Simulation summary

Q: What does PBEsol give for ruthenium monosilicide in P213, No. 198 (at the lattice parameters of MnSi)?
A: The calculated energy band gap is 0.22 eV.
In experiments on unstrained RuSi (P213), the band gap is 0.26 eV (electrical transport).

Q: What does PBE give for Ag3IBr2 in P-3m1, No. 164?
A: The c13 is 31.16 GPa, the c33 is 46.83 GPa and the c44 is 9.34 GPa.